Calculated properties

Task: estimate the optB88-vdW result for MnFe2Ni [R-3m].
Answer: total magnetic moment per atom 2.20 μB/atom

Task: estimate the optB88-vdW+SOC result for B2 MnZn [No. 221].
Answer: total magnetic moment per atom 1.51 μB/atom

Task: estimate the rVV10 result for VSe₂ [No. 160].
Answer: total magnetic moment per atom 0.31 μB/atom

Task: estimate the hybrid DFT (HSE06) result for CoCu2 [P-62m] (on the lattice of CoAl2).
Answer: total magnetic moment per atom 0.66 μB/atom

Q: What does DFT (PBEsol) give for CuNiCo₄ [No. 216] (same cell size and shape as TiNiCo₄)?
A: The total magnetic moment per atom is 1.26 μB/atom.

Task: estimate the PBEsol+SOC result for rhombohedral BiFeO₃ (-1% [0001] uniaxial strain).
Answer: total magnetic moment per atom 0.00 μB/atom
Measurements on BiFeO3 (perovskite) find a saturation moment per atom of 0.01 μB (in a saturating field, 5 K, weak ferromagnetism of canted antiferromagnet, epitaxial film, SQUID magnetometry).

Q: What does DFT (PBEsol) give for MnNbVO₆ [No. 1] (same cell size and shape as CuNbVO₆)?
A: The total magnetic moment per atom is 0.56 μB/atom.

Q: What does optPBE-vdW give for B2 CoHf [Pm-3m] (remark: not the ground state)?
A: The total magnetic moment per atom is 0.23 μB/atom.

Task: estimate the hybrid DFT (HSE06) result for Mn₂As [No. 129] (+2% [100] uniaxial strain).
Answer: total magnetic moment per atom 2.95 μB/atom

Task: estimate the WC result for MnAlF₅ [No. 71].
Answer: total magnetic moment per atom 0.71 μB/atom

Q: What does DFT (r2SCAN) give for D03 Fe₃Si (-2.4% [110] uniaxial strain)?
A: The total magnetic moment per atom is 1.69 μB/atom.
In the lab, unstrained Fe3Si (Fm-3m) shows a net moment of 1.2 μB/atom (roughly).

Task: estimate the DFT (PBEsol) result for MnAu₅ [No. 189] (at 9 GPa).
Answer: total magnetic moment per atom 0.69 μB/atom

Q: What does hybrid DFT (HSE06) give for CrF₃ [No. 167]?
A: The total magnetic moment per atom is 0.75 μB/atom.

Q: What does DFT (r2SCAN) give for InMnVH6 [P312] (remark: doubtful: the cell isn't fully relaxed)?
A: The total magnetic moment per atom is 0.11 μB/atom.

Q: What does DFT (r2SCAN) give for CrCo₂Ni₂ [No. 12] (remark: doubtful)?
A: The total magnetic moment per atom is 0.40 μB/atom.

Task: estimate the PBEsol+SOC result for Mo₂SnS₆ [No. 164] (same cell size and shape as Hf₂SnS₆).
Answer: total magnetic moment per atom 0.00 μB/atom